Computed values

We ran DFT-r2SCAN on ZnLi2Ge [F-43m, #216] and found that its total (electronic + ionic) dielectric constant is 31.9.

When Ruddlesden-Popper HfSr2O4 is calculated with DFT-r2SCAN, the total (electronic + ionic) dielectric constant is 66.3.

When CaGe4O9 [C2, #5] is calculated with DFT-r2SCAN, the total (electronic + ionic) dielectric constant is 11.6.

When HfAgRbTe3 [P21/m, #11] is calculated with r²SCAN and r²SCAN+rVV10, the total (electronic + ionic) dielectric constant is 16.4.

When olivine CoLiPO4 is calculated with r²SCAN+U and HSE06, the total (electronic + ionic) dielectric constant is 8.0.

Experimentally, ScSmO3 (Pnma) has a static permittivity of 24 (capacitance at room temperature). When orthorhombic perovskite ScSmO3 is calculated with DFT-r2SCAN, the total (electronic + ionic) dielectric constant is 23.9.

When angelellite (Fe4O3(AsO4)2) [P-1] is calculated with r²SCAN+U and HSE06, the total (electronic + ionic) dielectric constant is 14.0.

As measured, ZnLa2BaO5 (I4/mcm) has a static permittivity of 20.3 (ceramic, at microwave frequency). We ran DFT-r2SCAN on ZnLa2BaO5 [I4/mcm, #140] and found that its total (electronic + ionic) dielectric constant is 31.0.

We ran r²SCAN+U and HSE06 on Zr3FeF15 [R-3c, #167] and found that its total (electronic + ionic) dielectric constant is 11.0.

When BiYO4 [C2/c, #15] is calculated with DFT-r2SCAN, the total (electronic + ionic) dielectric constant is 19.1.

We ran DFT-r2SCAN on Tm2BaO4 [Pnma, #62] and found that its total (electronic + ionic) dielectric constant is 17.0.

When TiPb4O6 [Cc, #9] is calculated with DFT-r2SCAN, the total (electronic + ionic) dielectric constant is 22.6.